First-principles data

## Cd4 Pb1 S3 Se2 (Imm2, no. 44)
PET-OMat-S+D3(BJ) (machine-learned potential) results
remark: without LO-TO splitting
highest optical phonon frequency at Γ: 276 1/cm

## TaPt (Cmcm)
PET-OMat-S (machine-learned potential) results
remark: without LO-TO splitting
highest optical phonon frequency at Γ: 176 1/cm

## YAl2Ga2N5 (R3m), on the lattice of ScAl2Ga2N5
PBEsol results
remark: without LO-TO splitting
highest optical phonon frequency at Γ: 817 1/cm

## Ru5 Si4 Ta1 (P4/mmm, no. 123), ε_biax = +1.5% in the (110) plane
SevenNet-0 (machine-learned potential) results
remark: without LO-TO splitting
highest optical phonon frequency at Γ: 343 1/cm

## Cd1 S1 Se5 Zn5 (Cm, no. 8)
PBEsol results
remark: without LO-TO splitting
highest optical phonon frequency at Γ: 307 1/cm

## ordered SrCd2Al0.5In0.5Si (C2, no. 5), at 1 GPa
r²SCAN results
remark: without LO-TO splitting
highest optical phonon frequency at Γ: 320 1/cm

## Ag2 Ba1 Se4 Si1 (I-42m, no. 121), ε_biax = +0.5% in the (001) plane
r²SCAN results
remark: without LO-TO splitting
highest optical phonon frequency at Γ: 407 1/cm

## CaMgPH (R-3m), +1% biaxial strain in the (11-20) plane
MACE-MPA-0 (machine-learned potential) results
remark: without LO-TO splitting
highest optical phonon frequency at Γ: 1081 1/cm

## pyrite-type GeN2
PBEsol results
remark: without LO-TO splitting
highest optical phonon frequency at Γ: 993 1/cm

## Ru2 Ti1 (Fd-3m, no. 227)
PBEsol results
remark: without LO-TO splitting
highest optical phonon frequency at Γ: 330 1/cm

## A15 V3Si (Pm-3n), -3% uniaxial strain along [110]
HSE06 results
remark: without LO-TO splitting
highest optical phonon frequency at Γ: 379 1/cm

## Al1 Pd1 (P213, no. 198), ε_biax = -1% in the (001) plane
PBEsol results
remark: without LO-TO splitting
highest optical phonon frequency at Γ: 355 1/cm

## C1 Ge4 Si1 (P3m1, no. 156), +2.25% axial strain in the [1-100] direction
LDA results
remark: without LO-TO splitting
highest optical phonon frequency at Γ: 652 1/cm

## ordered In0.125Ga0.5Al0.375P (R3m, no. 160)
PBEsol results
remark: without LO-TO splitting
highest optical phonon frequency at Γ: 460 1/cm

## Al1 B2 P3 (P3m1, no. 156)
r²SCAN results
remark: without LO-TO splitting
highest optical phonon frequency at Γ: 761 1/cm

## niobium pentoxide (C2/m, no. 12), -0.8% axial strain in the [100] direction
PBEsol results
remark: without LO-TO splitting
highest optical phonon frequency at Γ: 951 1/cm
expt.: unstrained Nb2O5 (N, C2/m): highest zone-centre phonon = 995 cm⁻¹ (298 K)

## Ge1 Ni1 O3 (R3c, no. 161), lattice parameters set to NiSnO3 values
PET-OMat-S (machine-learned potential) results
remark: without LO-TO splitting
highest optical phonon frequency at Γ: 578 1/cm

## SnGeN2 (P63/mmc)
PET-OMat-S (machine-learned potential) results
remark: without LO-TO splitting
highest optical phonon frequency at Γ: 701 1/cm

## alpha-vanadium pentoxide
rVV10 results
remark: without LO-TO splitting
highest optical phonon frequency at Γ: 991 1/cm
expt.: highest zone-centre phonon = 996 cm⁻¹ (layered V2O5 (PDF 41-1426), powder, operando Raman spectroscopy)

## K1 S1 Tl1 (P3m1, no. 156)
r²SCAN results
remark: without LO-TO splitting
highest optical phonon frequency at Γ: 217 1/cm

## Al1 Mg1 (Pm-3m, no. 221)
HSE06 results
remark: without LO-TO splitting
highest optical phonon frequency at Γ: 266 1/cm

## In4Sb3Se (Pmm2)
SevenNet-l3i5 (machine-learned potential) results
remark: without LO-TO splitting
highest optical phonon frequency at Γ: 127 1/cm

## 1T-vanadium diselenide (P-3m1, no. 164), +1.6% (0001) biaxial strain, out-of-plane dimension fixed
LDA results
remark: without LO-TO splitting
highest optical phonon frequency at Γ: 350 1/cm

## Ag1 N1 Ti2 Zr1 (P4/mmm, no. 123)
HSE06 results
remark: without LO-TO splitting
highest optical phonon frequency at Γ: 622 1/cm